DFT results

Within M06-SX, europium hydride chloride (space group P4/nmm, no. 129) is found to have a computed largest spacing between adjacent energy levels near the Fermi level of 2.365 eV, a computed gap between the highest occupied and lowest unoccupied levels of 2.365 eV and a largest atomic spin magnetic moment of 6.792 μ_B.

Zr substituting for Hf (site 1 of 3) in Hf6TiN7 (space group I4/mmm) (8.33% Zr) was studied in MS1, where its DOS near EF (about ±0.4 eV) equals 0.325 states/eV per atom.

a (001)-oriented SrLaCo surface (space group Cmcm, no. 63) (7.9 Å film) was studied in r2SCAN+SOC, where its DOS near EF (about ±0.2 eV) equals 1.130 states/eV per atom.

Within hybrid DFT (HSE06), the point defect S_O (next to 1 Ga and 2 Ta) in wolframite-type gallium tantalate (12.5% S) is found to have a computed largest spacing between adjacent energy levels near the Fermi level of 3.040 eV and a computed gap between the highest occupied and lowest unoccupied levels of 3.040 eV. As measured, undoped GaTaO4 (P2/c) has a band gap of 4.61 eV (powder, diffuse reflectance).